DFT results

r²SCAN gives tetragonal Sr₃AlIn₂ (P4/mmm) a volume of 32.5 Å³ per atom.
SCAN+rVV10 predicts that trigonal Ca₂AsH (P3̄m1) has a volume of 25.1 Å³ per atom.
PET-OMat-S+D3(BJ) (machine-learned potential) gives monoclinic K₂Li₄LaAcAs₄ (C2/m) ((001)-plane biaxial strain: -0.5%) a volume of 23.4 Å³ per atom.
PET-OMAD-S (machine-learned potential) gives chalcopyrite BeSnAs₂ (I4̄2d) a volume of 21.9 Å³ per atom.
HISS predicts that B2 PdCu (Pm3̄m) ((111)-plane biaxial strain: -1%) has a volume of 13.3 Å³ per atom. Experimentally, unstrained PdCu (Pm-3m) has a volume of 13.34 Å³/atom (diffraction).
LDA predicts that rhombohedral In₂Al₂PAs₃ (R3m) has a volume of 24.5 Å³ per atom.
EAM (force field) gives orthorhombic Ta₃TiCo₂ (Fmm2) a volume of 15.7 Å³ per atom.
PET-OMat-S (machine-learned potential) predicts that tetragonal Ag₂InGaTe₄ (I4̄) (at a pressure of 2 GPa) has a volume of 31.8 Å³ per atom.
r²SCAN predicts that orthorhombic La₃Cu₂ (Fmmm) has a volume of 27.1 Å³ per atom.
r²SCAN gives orthorhombic Cu₂SiSe₂Te (Imm2) a volume of 22.4 Å³ per atom.
optB88-vdW gives hexagonal Ni₃In₂Bi (P6̄m2) a volume of 18.6 Å³ per atom.
HSE predicts that monoclinic BaSrF₂ (C2/m) has a volume of 28.6 Å³ per atom.
PET-MAD-S 1.6 (machine-learned potential) gives cubic Nb₆PtSn (Pm3̄) a volume of 18.0 Å³ per atom.
r²SCAN predicts that tetragonal SnGeSi₆ (P4̄2m) has a volume of 22.0 Å³ per atom.
GGA-PBEsol gives hexagonal ScV₂B₆ (P6/mmm) a volume of 8.3 Å³ per atom.
r2SCAN+SOC predicts that monoclinic ZrNbSi₂ (P2₁/m) has a volume of 16.4 Å³ per atom.
LDA gives cubic CaHfIrAl (F4̄3m) a volume of 17.1 Å³ per atom.
optB88-vdW predicts that orthorhombic In₂GaSbAs₂ (Imm2) has a volume of 30.1 Å³ per atom.
MS-B86bl predicts that orthorhombic Ba₂PbF₆ (Immm) ((010)-plane biaxial strain: +1.6%) has a volume of 20.1 Å³ per atom.
PBEsol+D3 predicts that tetragonal Zn₅S₄Te (I4̄m2) has a volume of 20.7 Å³ per atom.
r2SCAN+SOC gives M-YTaO4 (C2/c) (+3% uniaxial strain along [100]) a volume of 12.4 Å³ per atom. In experiments on unstrained YTaO4 (P2/c), the volume is 12.21 Å³/atom (diffraction).
GGA-PBEsol gives cubic LiTaIrAl (F4̄3m) (at a pressure of 8 GPa) a volume of 13.7 Å³ per atom.
r²SCAN predicts that hexagonal CsPdH₃ (P6₃/mmc) has a volume of 18.1 Å³ per atom.
MACE-MPA-0 (machine-learned potential) gives monoclinic CsKTl₂O₂ (Cm) a volume of 27.5 Å³ per atom.